Calculated properties

[r²SCAN] In4Se3S, sheet, biaxially strained in plane by +1.6%: elastic strain energy = 4.028 meV per atom, mean in-plane 2D stress (positive = tensile) = 1.158 N/m, hole effective mass (harmonic mean over directions) = 4.363 m₀
[SevenNet-0 (machine-learned potential)] NbReS4, sheet: frequency of the lowest Γ-point optical mode (negative values denote imaginary frequencies) = 74.15 cm⁻¹
[CHGNet 0.3.0 (machine-learned potential)] trigonal silver chromium disulfide (P-3m1, #164): V/N = 18 Å³ per atom [lab value: AgCrS2 (R3m): volume 18.11 Å³/atom (diffraction)]
[PBE+D3(BJ)] orthorhombic ZnMgBr2I2 (Pmm2, #25) (remark: doubtful): c = 11.97 Å
[PBE0] monoclinic InGaPAs (Cm, #8): calculated direct gap Eg,dir = 1.668 eV
[optB88-vdW] fluorite-type tin dioxide: density of states within about 0.2 eV of the Fermi energy = 0.021 states/eV per atom
[Stillinger-Weber (force field)] WMoSe4, sheet, +1.5% uniaxial strain in its plane, at right angles to a shortest lattice vector: elastic strain energy = 2.475 meV per atom, 2D uniaxial stress σ (positive in tension) = 1.678 N/m
[HSE06] hexagonal InMnO3 (P63/mmc, #194) (remark: not the ground state): maximum spin magnetic moment on a single atom = 3.326 μ_B [lab value: InMnO3 (hexagonal manganite, P63cm): ordered moment 3.25 μB (for Mn, 1.5 K, neutron powder diffraction)]
[PBEsol] monoclinic PtCoGeSi (Pm, #6), +3% (100) biaxial strain, out-of-plane dimension fixed: average nearest-neighbour interatomic distance = 2.363 Å, minimum first-shell coordination distance d_min of Si = 2.307 Å, maximum first-shell bond length around silicon = 2.845 Å
[r²SCAN] monoclinic TaNb2AsO10 (Pm, #6): hole effective mass (harmonic mean over directions) = 1.721 m₀
[LDA (VWN)] Ag7In3 (P3m1), +1.6% uniaxial strain along [0001]: density of states within about 0.2 eV of the Fermi energy = 0.342 states/eV per atom
[PBE+U] RbGd2CuS4 (Cmcm): a-axis lattice constant = 4.027 Å, cell length b = 13.92 Å, c = 13.91 Å [lab value: a = 4.003, b = 13.71, c = 13.815 Å (153 K, diffraction, on the paper's own axes)]
[PBE0] tetragonal yttrium tantalate (P-4m2, #115): calculated direct gap Eg,dir = 5.011 eV [lab value: YTaO4 (C2/c): optical gap 5.0 eV (single crystal, absorption edge from Tauc plots of polarized transmittance)]
[MACE-MPA-0 (machine-learned potential)] Ba2SrZr3O9 (Pmm2): bulk modulus B0 = 145 GPa
[MACE-MPA-0 (machine-learned potential)] trigonal Cu2CdSiO4 (P-3m1, #164): frequency of the lowest Γ-point optical mode (negative values denote imaginary frequencies) = 48.52 cm⁻¹
[r²SCAN] Tl (Im-3m) (remark: doubtful): density of states within about 0.2 eV of the Fermi energy = 0.437 states/eV per atom
[LDA] C54 titanium disilicide (Fddd, #70), +2% uniaxial strain parallel to [001]: density of states within about 0.2 eV of the Fermi energy = 0.378 states/eV per atom
[r²SCAN] orthorhombic indium niobate (Cmmm, #65): electron effective mass = 0.69 m₀
[r2SCAN+D3(BJ)] orthorhombic ScInN2 (Pmn21, #31), +1.6% uniaxial strain parallel to [001]: static k value = 12
[r²SCAN] Ti2Ag (I4/mmm): V/N = 17 Å³ per atom
[r²SCAN] hexagonal BeSc2P2S (P-6m2, #187), pressure: 1.5 GPa: V/N = 21 Å³ per atom
[PBE] WC-type niobium nitride (remark: doubtful: it includes the strain energy of another functional's geometry): E − E_rocksalt = -180.7 meV per atom
[r²SCAN] monoclinic Co2GeSi (P21, #4), +1.2% uniaxial strain parallel to [001]: calculated energy gap = 0.0 eV
[PBEsol] MoReSe4, sheet: formation energy = -0.4 eV atom⁻¹